crystal & space group & case & theory & remark & result & experiment \\
\hline
hexagonal HfSiO$_4$ & P6$_3$mc, hexagonal & - & GGA-PBEsol & - & mean atomic volume 23.4 Å3/atom & HfSiO4 (I41/amd): volume 10.73 Å³/atom (diffraction) \\
RuNiAgAl2 & I4mm & - & PET-OMat-S (machine-learned potential) & - & softest optical mode frequency at q = 0 (negative if unstable) 98.86 cm^-1 & - \\
hexagonal WMoSe$_4$ & P$\bar{6}$m2, hexagonal & point defect Cr$_\text{Mo}$, on 1 of 4 sublattice sites & PBE+D3(BJ) & doubtful & calculated widest DOS gap near the Fermi level E$_F$ 0.662 eV; calculated energy gap between occupied and unoccupied states 0.662 eV & Mo0.5W0.5Se2 (monolayer, P63/mmc): optical gap 1.63 eV (monolayer, 12 K, photoluminescence) \\
NbN & Fm-3m & - & PET-OMAD-S (machine-learned potential) & - & mean atomic volume 10.5 Å3/atom & volume 10.50 Å³/atom (diffraction) \\
LuNi4As2 & P42/mnm & (001) surface, 9.3 Å film & GGA-PBEsol & - & near-Fermi-level density of states (DOS, window half-width ≈ 0.2 eV) 0.783 states/eV per atom & - \\
ordered In₀.₅Ga₀.₅AlO₃ & R3, no. 146 & neutral Ga-on-In antisite defect (Ga_In), supercell size: 40 atoms, reference: pure elements & SevenNet-0 (machine-learned potential) & - & defect formation enthalpy ΔH$_f$ -0.82 eV & - \\
monoclinic LaYTaNbO$_8$ & C2, monoclinic & - & GGA-PBEsol & - & direction-averaged hole mass m$_h$ (harmonic mean) 1.814 m₀; excess enthalpy over a mechanical mixture of C2 LaYNb$_2$O$_8$ and C2 LaYTa$_2$O$_8$ 0.697 meV/atom & - \\
ZnIn2S4 & - & neutral Zn vacancy in a sheet, 28-atom cell & PBE+D3 & - & M$_{tot}$ per cell 1.936 μB; largest single-site spin moment (m$_{max}$) 0.617 μB & - \\
orthorhombic TaNbO$_5$ & Immm, orthorhombic & neutral point defect V$_\text{O}$ (site 1 of 5), 42-atom host supercell & GGA-PBE & - & mean radial displacement of the defect's first coordination shell (positive outward) 0.109 angstrom; maximum host-atom displacement 0.259 angstrom & - \\
Cd3Zn3TeS2Se3 & P31m & (10-10) surface, 12.6 Å film & GGA-PBE & - & ⟨d$_{NN}$⟩ 2.449 angstrom; slab thickness d between the centres of the outermost atoms 10.92 angstrom; smallest interatomic separation 2.273 angstrom & - \\
trigonal Ga$_5$AlN$_6$ & P3m1, trigonal & point defect Pb$_\text{Ga}$ (site 5 of 5), on 1 of 20 sublattice sites & GGA-PBE & - & substitution energy E$_{sub}$ 4.45 eV & - \\
rhombohedral AgCrSeTe(11$\bar{2}$0) slab & R3m, rhombohedral & 3.8 Å thick & LDA & - & net magnetization 0.75 μB/atom & - \\
Cl₃Cs₂F₃Pt & Fmm2, no. 42 & neutral Cl vacancy (site 2 of 2), supercell size: 36 atoms, reference: pure elements & PET-OMat-S (machine-learned potential) & - & defect formation enthalpy ΔH$_f$ 2.15 eV & - \\
tetragonal HfZrSiGeO$_8$ & I$\bar{4}$m2, tetragonal & - & r2SCAN+rVV10 & doubtful: it includes the strain energy of another functional's geometry & excess enthalpy over a mechanical mixture of I$\bar{4}$m2 HfZrSi$_2$O$_8$ and I$\bar{4}$m2 HfZrGe$_2$O$_8$ 8.323 meV/atom & - \\
orthorhombic Nb$_2$O$_5$ & Pbam, orthorhombic & - & SevenNet-0 (machine-learned potential) & doubtful: it relaxed to a cell whose proportions differ from the given one's by over 8% & enthalpy of formation -2.52 eV atom⁻¹ & Nb2O5 (phase not stated): formation enthalpy -1901.6 kJ/mol, or -2.8155 eV/atom (298 K) \\
Co2GeSi & P21 & (001) surface, 9.0 Å film & PW91 & doubtful: it includes the strain energy of another functional's geometry & surface energy 1.71 J/m^2 & - \\
Sb3GaSe3STe2 & Cm & - & vdW-DF-C09 & - & excess enthalpy over a mechanical mixture of Cm Sb$_3$GaSe$_4$Te$_2$ and Cm Sb$_3$GaS$_4$Te$_2$ 3.205 meV/atom & - \\
VF$_4$ & - & point defect Sc$_\text{V}$ in a sheet, on 1 of 4 sublattice sites & r²SCAN & - & calculated energy gap between occupied and unoccupied states 0.000 eV & - \\
rhombohedral ScInAl$_2$O$_6$ & R3, rhombohedral & - & MACE-MPA-0 (machine-learned potential) & - & mean atomic volume 10.3 Å3/atom & - \\
MoTe$_2$ & - & point defect As$_\text{Te}$ in a sheet, doped with 7.14% arsenic & WC & doubtful & M$_{tot}$ per cell 0.000 μB; largest single-site spin moment (m$_{max}$) 0.000 μB & - \\
CsCl-type CoAl(110) slab & - & 6.0 Å thick & r²SCAN & - & near-Fermi-level density of states (DOS, window half-width ≈ 0.2 eV) 0.770 states/eV per atom & - \\
cubic Pd(001) slab & Fm$\bar{3}$m, cubic & 7.8 Å thick & GGA-PBEsol & - & WF 5.22 eV & Pd (Fm-3m): work function 4.98 eV (average value) \\
trigonal Ga$_2$AlPAs$_2$ & P3m1, trigonal & neutral point defect Ga$_\text{As}$ (next to 4 Ga), 24-atom host supercell, chemical potentials taken from the elemental phases & PBEsol+D3(BJ) & doubtful: it includes the strain energy of another functional's geometry & defect formation enthalpy ΔH$_f$ 1.75 eV & - \\
Si2GeC & Cm & (010) surface, 3.4 Å film & optB88-vdW & - & valence band maximum below the vacuum level 4.89 eV & - \\
orthorhombic Sc$_4$AlInN$_6$(010) slab & Cmmm, orthorhombic & 13.4 Å thick & LDA (VWN) & doubtful: it includes the strain energy of another functional's geometry & surface energy 1.31 J/m^2 & - \\
monoclinic CoGe(100) slab & - & 11.6 Å thick & GGA-PBEsol & - & WF 4.28 eV & - \\
wurtzite CdTe(10$\bar{1}$0) slab & P6$_3$mc, hexagonal & 11.9 Å thick & PBE0@PBE & - & valence band maximum below the vacuum level 6.11 eV & CdTe (F-43m): ionisation energy 5.78 eV \\
face-centered cubic Pt & - & - & GGA-PBEsol & - & unit-cell parameter a 3.912 angstrom & a = 3.92 Å (fcc) \\
monoclinic LiYO2 & P21/c & - & PBE0@PBE & - & calculated widest DOS gap near the Fermi level E$_F$ 6.490 eV; calculated energy gap between occupied and unoccupied states 6.490 eV & - \\
Y6GaBCPb & P4mm & - & PET-OMAD-S (machine-learned potential) & - & enthalpy of formation -0.48 eV atom⁻¹ & - \\
rutile CrO$_2$(100) slab & - & 6.6 Å thick & GGA-PBEsol & - & ⟨d$_{NN}$⟩ 1.821 angstrom; slab thickness d between the centres of the outermost atoms 6.156 angstrom; smallest interatomic separation 1.781 angstrom & - \\
In2BrI & Amm2 & - & GGA-PBEsol & - & unit-cell parameter a 4.586 angstrom; cell parameter along the b axis 4.638 angstrom; c-axis lattice parameter 12.17 angstrom; ρ 5.601 g/cc; ⟨d$_{NN}$⟩ 3.078 angstrom; smallest interatomic separation 3.010 angstrom & - \\